| formula | space group | case | method | remark | result | expt. |
|---|---|---|---|---|---|---|
| antifluorite lithium oxide | - | (001) plane strained biaxially by -2% | rigid-ion Morse (force field) | - | strain energy 3.589 meV atom⁻¹; mean in-plane normal stress in the tension-positive convention -3.535 GPa | - |
| tetragonal strontium tungstate | - | - | DFT-PBEsol | - | ρ_calc 6.407 g/cm³; mean NN distance 1.925 Å; lattice parameter a 5.419 Å; unit-cell parameter c 11.85 Å; average nearest-neighbor distance around W (CN = 4) 1.798 Å | density 6.354 g/cm³ (scheelite), a = 5.417, c = 11.956 Å (scheelite, powder, XRD Rietveld refinement) |
| CuIr3 | Pm-3m | - | DFT-PBEsol | - | longitudinal sound velocity v_l (polycrystalline) 5.032 km s⁻¹; polycrystalline shear wave velocity 2.591 km s⁻¹; elastic-constant Debye temperature T_D 362.2 K | - |
| aluminum nitride | - | -1.5% [112̄0] uniaxial strain | MEAM (force field) | - | mean atomic volume 10.4 A^3/atom | unstrained AlN (P63mc): volume 10.43 Å³/atom (diffraction) |
| CTiW | Cmmm, no. 65 | - | DFT (LDA) | doubtful: it includes the strain energy of another functional's geometry | heat of formation -0.43 eV per atom | - |
| titanium | P6/mmm, no. 191 | +0.5% [11̄00] uniaxial strain | DFT-PBEsol | - | lattice parameter a 4.530 Å; unit-cell parameter c 2.797 Å; ρ_calc 4.814 g/cm³; mean NN distance 2.669 Å; minimum distance from Ti to its nearest neighbors 2.605 Å; first-shell Ti bond distance (max.) 2.969 Å | unstrained Ti (α, hexagonal close-packed, P63/mmc): density 4.51 g/cm³ (298 K); unstrained Ti (ω, P6/mmm): a = 4.625, c = 2.813 Å |
| L11 CuPt | - | pressurized to 20 GPa | DFT-PBEsol | - | bulk resistivity at room temperature 2.5 micro-ohm cm | - |
| Ta3Au | Pm-3n | on the lattice of Zr3Au | DFT-PBEsol | - | mean NN distance 2.804 Å; mean distance d_avg of the 14 nearest atoms from the Ta site 3.166 Å | - |